DFT results

| Crystal | Symmetry | Case | experiment | Theory | Volume per atom [Å^3/atom] |
|---|---|---|---|---|---|
| tetragonal KRb5SOTe | P4mm | - | - | r2SCAN meta-GGA | 45.2 |
| α-stannous sulfide | Pnma | under biaxial strain of -1.5% in the (001) plane | unstrained SnS (Pnma): volume 24.19 Å³/atom (diffraction) | r2SCAN meta-GGA | 25.3 |
| half-Heusler RhScTe | - | - | - | PET-OMat-S (machine-learned potential) | 20.9 |
| zinc monoxide | F$\bar{4}$3m | - | ZnO (P63mc): volume 11.90 Å³/atom (298 K, diffraction) | r2SCAN+rVV10 | 11.8 |
| silver aluminum disulfide | P3m1 | - | volume 18.14 Å³/atom (diffraction) | r2SCAN meta-GGA | 18.4 |
| AlGa$_3$In$_3$P$_7$ | R3m | - | - | PET-MAD-S 1.6 (machine-learned potential) | 22.6 |
| InMn | P4/mmm | - | - | DFT (PBEsol) | 16.3 |
| AlNiRuTa | P4mm | - | - | AM05 | 13.8 |
| Pd$_2$Ta$_5$ | I4/mmm | under biaxial strain of +1.6% in the (001) plane | - | r2SCAN meta-GGA | 17.3 |
| cadmium diarsenide | P4$_3$2$_1$2 | - | - | r2SCAN+D3(BJ) | 26.9 |
| L12 Pd$_3$Pt | Pm$\bar{3}$m | - | - | WC | 14.8 |
| β-magnesium silver antimonide | - | - | MgAgSb (I-4c2): volume 22.27 Å³/atom (diffraction) | SCAN+rVV10 | 21.7 |
| SnN | P$\bar{6}$2m | - | - | DFT (PBEsol) | 14.2 |
| ordered CdSe$_{0.6}$Te$_{0.4}$ | R3m | - | - | DFT (PBEsol) | 30.5 |
| AlNiCo$_2$ | P4/mmm | - | - | DFT (PBEsol) | 11.0 |
| Al$_3$Nb$_2$Hf$_2$ | P6/mmm | - | - | SCAN | 17.7 |
| PtB3 | P-6m2 | - | - | r2SCAN meta-GGA | 8.9 |
| AlIn$_4$N$_4$Sb | R3m | - | - | rev-vdW-DF2 | 18.2 |
| Al$_2$CaSeTe$_3$ | P1 | - | - | DFT (PBEsol) | 30.4 |
| LiCsTeBr$_5$Cl | P1 | - | - | r2SCAN meta-GGA | 38.3 |
| Sr$_3$Ba$_3$P$_3$ICl$_2$ | Cm | - | - | SG4 | 33.2 |
| Ag$_2$SiS$_3$ | Cc | 8 GPa | - | DFT (PBEsol) | 17.4 |
| ZnRh2NiC | P4/mmm | - | - | DFT (PBEsol) | 11.8 |
| InTi$_3$B | Pm$\bar{3}$m | - | - | DFT (PBEsol) | 15.7 |
| ordered InAl$_{0.75}$Ga$_{0.25}$O$_3$ | P$\bar{1}$ | - | - | DFT (PBEsol) | 10.0 |
| Tl$_2$HSeBr | P2$_1$/m | under biaxial strain of +2.4% in the (001) plane | - | r2SCAN+rVV10 | 27.5 |
| SnPb$_2$S$_3$ | Immm | under biaxial strain of +1% in the (010) plane | - | PET-MAD-S 1.6 (machine-learned potential) | 26.6 |
| Ba2SiS4 | Ama2 | - | - | r2SCAN meta-GGA | 28.6 |
| YCaSbS | R3m | - | - | DFT (PBEsol) | 25.6 |
| AlGa$_2$BP$_4$ | R3m | - | - | r2SCAN+SOC | 18.2 |
| ordered Sc$_2$Se$_{1.5}$S$_{0.5}$Te | C2 | - | - | r2SCAN meta-GGA | 26.6 |
| CdAg$_2$SiSe$_3$Te | Cm | under biaxial strain of -1.5% in the (100) plane | - | HSE06 hybrid DFT | 26.8 |